First-principles data

formula & space group & case & functional & remark & atomic volume [Å³/atom] & measured \\
\hline
Mo1 N2 Nb1 & Pmm2, no. 25 & -3.6% isotropic strain within the (001) plane & PET-OMat-S (machine-learned potential) & - & 10 & - \\
Ir1 Ni3 Si4 & Pm, no. 6 & - & SevenNet-0 (machine-learned potential) & - & 13 & - \\
MgCu2-type ZrZn$_{2}$ & - & 2.5 GPa & optB88-vdW & - & 16 & ZrZn2 (Fd-3m) at ambient pressure: volume 16.86 Å³/atom (diffraction) \\
sphalerite (ZnS) & - & 6 GPa & GGA-PBEsol & - & 18 & ZnS (F-43m) at ambient pressure: volume 19.09 Å³/atom (diffraction) \\
Cd3 In2 Pt3 & Pmm2, no. 25 & under uniaxial strain of -0.5% in the [010] direction & MACE-MPA-0 (machine-learned potential) & - & 19 & - \\
MgZnCu & Imma & +3.6% uniaxial strain along [100] & PBE+D3(BJ) & - & 15 & - \\
cubic LaTiO$_{3}$ & Pm$\bar{3}$m, no. 221 & 3 GPa & WC & - & 12 & LaTiO3 (Pm-3m) at ambient pressure: volume 12.05 Å³/atom (diffraction) \\
NiCr2O4 & Fd-3m & -0.75% uniaxial strain along [001] & MACE-MPA-0 (machine-learned potential) & - & 11 & unstrained NiCr2O4 (Fd-3m): volume 10.24 Å³/atom (302 K, diffraction) \\
Co1 Ir1 Ni2 Si4 & Pm, no. 6 & -1.5% isotropic strain within the (001) plane & GFN1-xTB (tight binding) & doubtful: it relaxed to a cell whose proportions differ from the given one's by over 8% & 14 & - \\
CO2 & P42/mnm & - & r²SCAN & - & 9 & CO2 (Pa-3): volume 14.82 Å³/atom (150 K, diffraction) \\
TiTaWVC2 & Pm & +0.75% uniaxial strain along [100] & r²SCAN & - & 13 & - \\
As2 Ga3 Sb1 & P3m1, no. 156 & - & PET-OMAD-S (machine-learned potential) & - & 25 & - \\
Ni3 Sb1 & Pm$\bar{3}$m, no. 221 & - & GGA-PBE & - & 13 & Ni3 Sb1 (Pmmn): volume 13.02 Å³/atom (diffraction) \\
LuScTa2Se8 & Cm & -3% biaxial strain in the (010) plane & GGA-PBE & - & 26 & - \\
bct Sn & I4/mmm, no. 139 & - & r²SCAN & - & 27 & volume 29.51 Å³/atom (diffraction) \\
Co1 Ge4 Ni2 Pd1 & Pm, no. 6 & under uniaxial strain of -0.75% in the [100] direction & GGA-PBEsol & - & 14 & - \\